Compound & Space group & System & Method & Remark & Result & expt. \\
\hline
WMoS₃Se & Cm, #8 & atomically thin sheet, 1-layer slab & r2SCAN+D3(BJ) & - & ΔEf -0.85 eV/atom & - \\
manganese(II) oxide (MnO) & - & thin (001)-oriented layer, ca. 11 Å thick & PBEsol & not the ground state & lattice parameter along the a axis 3.068 angstrom; nearest-neighbor distance averaged over all atoms 2.170 angstrom; z_max − z_min of the atomic positions 8.934 angstrom & - \\
CaF2-type cobalt disilicide & - & Ge_Si, 1 out of 16 & revPBE & - & near-Fermi-level density of states (DOS, window half-width ≈ 0.4 eV) 0.366 states/eV per atom & - \\
Cu5NiSn2 & Pmm2 & neutral Sn vacancy (site 1 of 2), 32-atom cell, from the pure elements & PET-OMat-S (machine-learned potential) & - & E_f 1.78 eV & - \\
PbGeO₂ & Pc, #7 & atomically thin sheet, 1-layer slab & rev-vdW-DF2 & - & cleaving energy 0.32 J/m2 & - \\
CoNi2Si6 & Immm & (100) surface, 7.6 Å film & r2SCAN & - & workfunction 5.00 eV & - \\
NbMoPd2Si2 & Pmn21 & (100) surface, 5.6 Å film & PBE & - & workfunction 4.48 eV & - \\
Ba₂ZrTiO₆ & Fm3̄m, #225 & N_O, 1 out of 24 & r2SCAN+D3(BJ) & - & substitution energy E_sub 5.67 eV & - \\
cubic calcium fluoride & - & - & GLLB-SC & - & calculated direct band gap 13.63 eV & smallest direct gap = 12.1 eV (far-UV reflectance) \\
beta-silicon nitride & - & Ge_N (site 2 of 2), 1 out of 16 & PBE & - & unit cell dimension c 2.963 angstrom; mean dopant–neighbour distance over the 3 closest atoms 2.330 angstrom; ΔV/V (per-atom volumes) 3.253 % & - \\
Mo2GaC MAX phase & P63/mmc & neutral C vacancy, 32-atom cell, from the pure elements & r2SCAN & - & E_f 0.05 eV & - \\
NbSnS₄ & P3̄m1, #164 & - & LAK & - & near-Fermi-level density of states (DOS, window half-width ≈ 0.4 eV) 0.302 states/eV per atom & - \\
A15 Nb₃Ga & - & - & PBEsol & - & mass per unit volume 8.631 g/cm^3; nearest-neighbor distance averaged over all atoms 2.635 angstrom; lattice parameter along the a axis 5.118 angstrom; average distance from Nb to its 14 nearest neighbors 2.974 angstrom & a = 5.164 Å (diffraction) \\
LaNiBN & P4/nmm, #129 & - & r2SCAN & - & near-Fermi-level density of states (DOS, window half-width ≈ 0.4 eV) 0.414 states/eV per atom & - \\
Ba₂SnPbZr₄O₁₂ & Amm2, #38 & - & SCAN & doubtful & conduction-band effective mass 1.16 mₑ & - \\
LiBiCl4 & C2/m & sheet, 2 layers & RPBE+D3 & - & E_vac − E_CBM 4.36 eV & - \\